* MoNTa [No. 160]: MACE-MPA-0 (machine-learned potential) C44 28.45 GPa, Hill-averaged Poisson ratio 0.405, isotropic aggregate V_P 5.017 km s⁻¹, transverse acoustic velocity v_T in polycrystalline form 2.008 km s⁻¹, Debye temperature from elastic constants 290.0 K
* CoCu₂Zr [No. 69]: EAM (force field) (remark: doubtful: it relaxed to a cell whose proportions differ from the given one's by over 8%) C44 55.50 GPa, Hill-averaged Poisson ratio 0.412, isotropic aggregate V_P 4.426 km s⁻¹, transverse acoustic velocity v_T in polycrystalline form 1.709 km s⁻¹, Debye temperature from elastic constants 242.1 K
* MnPbSc [No. 129]: MACE-MPA-0 (machine-learned potential) C44 15.17 GPa, Hill-averaged Poisson ratio 0.318, isotropic aggregate V_P 3.457 km s⁻¹, transverse acoustic velocity v_T in polycrystalline form 1.788 km s⁻¹, Debye temperature from elastic constants 213.9 K
* CMoTi [No. 109]: PET-OMat-S (machine-learned potential) C44 50.51 GPa, Hill-averaged Poisson ratio 0.377, isotropic aggregate V_P 6.344 km s⁻¹, transverse acoustic velocity v_T in polycrystalline form 2.816 km s⁻¹, Debye temperature from elastic constants 403.1 K
* Ga₂PtRhTi₂ [No. 187]: PET-OMat-S (machine-learned potential) C44 20.12 GPa, Hill-averaged Poisson ratio 0.374
* Ir₂Ti₃W [No. 123]: PET-OMat-S (machine-learned potential) C44 92.20 GPa, Hill-averaged Poisson ratio 0.391
* BaO₈SrW₂ [No. 119]: SevenNet-l3i5 (machine-learned potential) C44 15.78 GPa, Hill-averaged Poisson ratio 0.383, isotropic aggregate V_P 3.606 km s⁻¹, transverse acoustic velocity v_T in polycrystalline form 1.570 km s⁻¹, Debye temperature from elastic constants 197.9 K
* Fe3Ge [Pm-3m]: r²SCAN C44 110.5 GPa, largest local spin magnetic moment μ_spin 2.704 μB, Hill-averaged Poisson ratio 0.307, isotropic aggregate V_P 5.684 km s⁻¹, transverse acoustic velocity v_T in polycrystalline form 3.000 km s⁻¹, Debye temperature from elastic constants 432.6 K; vs measured: ordered moment = 2.2 μB (for Fe, magnetization and Mossbauer spectroscopy)
* Cs₂H₆Si [No. 225]: GGA-PBEsol C44 9.87 GPa, Hill-averaged Poisson ratio 0.284, isotropic aggregate V_P 3.017 km s⁻¹, transverse acoustic velocity v_T in polycrystalline form 1.658 km s⁻¹, Debye temperature from elastic constants 217.6 K
* AgPt₂Se₃ [No. 164]: GGA-PBEsol C44 20.28 GPa, Hill-averaged Poisson ratio 0.349, isotropic aggregate V_P 3.126 km s⁻¹, transverse acoustic velocity v_T in polycrystalline form 1.506 km s⁻¹, Debye temperature from elastic constants 186.0 K
* Zr3Co2PtAl3 [P-62m]: MACE-MPA-0 (machine-learned potential) C44 75.52 GPa, Hill-averaged Poisson ratio 0.348, isotropic aggregate V_P 5.286 km s⁻¹, transverse acoustic velocity v_T in polycrystalline form 2.555 km s⁻¹, Debye temperature from elastic constants 335.6 K
* AgZn₂Zr [No. 225]: GGA-PBEsol C44 61.72 GPa, Hill-averaged Poisson ratio 0.331, isotropic aggregate V_P 4.622 km s⁻¹, transverse acoustic velocity v_T in polycrystalline form 2.322 km s⁻¹, Debye temperature from elastic constants 306.5 K
* MgTe [P42/mnm]: HSE (remark: doubtful: the cell is unstable against strain in DFT) C44 10.93 GPa, Hill-averaged Poisson ratio 0.414
* AlN [No. 136]: GGA-PBEsol C44 100.4 GPa, Hill-averaged Poisson ratio 0.282, empirical Vickers hardness estimate 14.63 GPa, isotropic aggregate V_P 10.11 km s⁻¹, transverse acoustic velocity v_T in polycrystalline form 5.568 km s⁻¹, Debye temperature from elastic constants 833.5 K; vs measured: AlN (P63mc): longitudinal speed of sound = 10.73 km/s (ceramic, sample density 3.254 g/cm3); AlN (hexagonal, P63mc): Poisson's ratio = 0.25 (ceramic), microindentation hardness = 12 GPa; AlN (wurtzite, P63mc): transverse speed of sound = 6333 m/s, Debye temperature = 1150 K
* Cu₂InIrSc₄ [No. 166]: PET-OMat-S (machine-learned potential) C44 35.62 GPa, Hill-averaged Poisson ratio 0.320, isotropic aggregate V_P 4.607 km s⁻¹, transverse acoustic velocity v_T in polycrystalline form 2.371 km s⁻¹, Debye temperature from elastic constants 298.8 K
* Pb₄S₅Sn [No. 87]: PET-OMat-S (machine-learned potential) C44 15.50 GPa, Hill-averaged Poisson ratio 0.283, isotropic aggregate V_P 3.556 km s⁻¹, transverse acoustic velocity v_T in polycrystalline form 1.956 km s⁻¹, Debye temperature from elastic constants 217.3 K
* IrNbSr [No. 129]: PET-OMat-S (machine-learned potential) C44 21.69 GPa, Hill-averaged Poisson ratio 0.296, isotropic aggregate V_P 3.345 km s⁻¹, transverse acoustic velocity v_T in polycrystalline form 1.801 km s⁻¹, Debye temperature from elastic constants 202.1 K
* Ga2Se2Te [I41md]: GGA-PBEsol C44 17.78 GPa, Hill-averaged Poisson ratio 0.221, isotropic aggregate V_P 2.996 km s⁻¹, transverse acoustic velocity v_T in polycrystalline form 1.794 km s⁻¹, Debye temperature from elastic constants 194.2 K
* CuIn₄Pd [No. 123]: PET-OMat-S (machine-learned potential) C44 21.80 GPa, Hill-averaged Poisson ratio 0.345, isotropic aggregate V_P 3.405 km s⁻¹, transverse acoustic velocity v_T in polycrystalline form 1.655 km s⁻¹, Debye temperature from elastic constants 196.9 K
* Ba2AuN [R3m]: SevenNet-l3i5 (machine-learned potential) C44 18.05 GPa, Hill-averaged Poisson ratio 0.320, isotropic aggregate V_P 2.898 km s⁻¹, transverse acoustic velocity v_T in polycrystalline form 1.490 km s⁻¹, Debye temperature from elastic constants 160.8 K
* AsBaCu [No. 198]: GGA-PBEsol C44 29.69 GPa, Hill-averaged Poisson ratio 0.347, isotropic aggregate V_P 3.495 km s⁻¹, transverse acoustic velocity v_T in polycrystalline form 1.691 km s⁻¹, Debye temperature from elastic constants 195.7 K
* Au₄Pd₄Pt [No. 139]: EAM (force field) C44 56.15 GPa, maximum zone-centre vibrational frequency of the computational cell 166.3 1/cm, Hill-averaged Poisson ratio 0.398, isotropic aggregate V_P 3.712 km s⁻¹, transverse acoustic velocity v_T in polycrystalline form 1.530 km s⁻¹, Debye temperature from elastic constants 205.8 K
* B₂Nb₅P [No. 140]: PET-OMat-S (machine-learned potential) C44 155.4 GPa, Hill-averaged Poisson ratio 0.226
* CuNi₂Ru [No. 187]: SevenNet-l3i5 (machine-learned potential) C44 45.09 GPa, Hill-averaged Poisson ratio 0.377, isotropic aggregate V_P 5.618 km s⁻¹, transverse acoustic velocity v_T in polycrystalline form 2.501 km s⁻¹, Debye temperature from elastic constants 367.2 K